Q: What does GGA-PBE give for orthorhombic AsCoNiP in Pmm2, No. 25?
A: The formation energy from the elements is -0.34 eV atom⁻¹.

Task: estimate the DFT-LDA result for a free-standing 2D crystal of hexagonal tungsten disulphide in P63/mmc, No. 194 (1 layer).
Answer: computed bandgap 1.91 eV
Experimentally, WS2 (single layer 1H, P63/mmc) has a band gap of 2.4 eV (monolayer, film).